Calculated properties

Formula	Symmetry	System	observed	Theory	Remark	Result
SnPtS2Se2	C2/m, monoclinic	-	-	evGW@r²SCAN	-	calculated minimum vertical band gap 2.101 eV
Co4MnFe3	Im-3m, cubic	-	-	DFT-r2SCAN	-	DOS within ~0.4 eV of EF 0.230 states/eV per atom; near-EF spin polarization 26.88 %; highest Γ-point phonon frequency of the simulation cell 328.3 cm-1; maximum spin magnetic moment on a single atom 3.358 Bohr magnetons
WMoSn	I4/mmm, tetragonal	-	-	OFR2	-	average volume per atom 18.5 A^3/atom
Ti3WAl2	P-3m1, trigonal	-	-	PET-MAD-S 1.6 (machine-learned potential)	without LO-TO splitting	highest phonon wavenumber at q = 0 (without LO–TO splitting) 374 cm-1
MoNi5	P-62m, hexagonal	-	-	vdW-DF-cx	-	average volume per atom 11.2 A^3/atom
ordered GaP0.6As0.4	Imm2, orthorhombic	-	-	PET-MAD-S 1.6+D3(BJ) (machine-learned potential)	without LO-TO splitting	highest phonon wavenumber at q = 0 (without LO–TO splitting) 376 cm-1
SrZrPd2	P4/mmm	-	-	AM05	without LO-TO splitting	highest phonon wavenumber at q = 0 (without LO–TO splitting) 185 cm-1
Sc3InO	Pm-3m, cubic	-	-	DFT-r2SCAN	-	DOS within ~0.2 eV of EF 0.653 states/eV per atom
CuAu-ordered copper aluminium disulphide	-	-	-	DFT-r2SCAN	doubtful: two programs disagree under PBEsol	phonon thermal conductivity along the c-axis at 300 K 8.173 W/(m·K)
Li2HfCl6	R-3	-2% uniaxial strain along [11-20]	-	r²SCAN+D3(BJ)	-	lowest ω_opt(Γ) (< 0 if imaginary) 91.49 cm-1
Pb6SeSTe4	C2/m	-	-	DFT (LDA)	-	calculated band gap Eg 0.37 eV
Ru3PtAl4	Pmmm, orthorhombic	-	-	DFT-PBEsol	-	room-temperature resistivity 10.1 uOhm cm
HfZrTi2P2	I4mm, tetragonal	-	-	PET-OMat-S (machine-learned potential)	-	elastic modulus C44 103.0 GPa; ν_VRH 0.242; vL (polycrystal) 6.191 km s⁻¹; aggregate shear-wave velocity VS 3.613 km s⁻¹; ΘD (elastic) 470.6 K
In4NP3	Amm2, orthorhombic	-	-	DFT-r2SCAN	-	average volume per atom 23.0 A^3/atom
CdI2-type SiS2	P-3m1	+2.25% uniaxial strain along [11-20], other dimensions held	-	optB88-vdW	-	calculated band gap Eg 1.09 eV
beta-indium(II) selenide	P63/mmc, hexagonal	-	highest zone-centre phonon 227 cm⁻¹ (micro-Raman at room temperature)	optB88-vdW	without LO-TO splitting	highest phonon wavenumber at q = 0 (without LO–TO splitting) 215 cm-1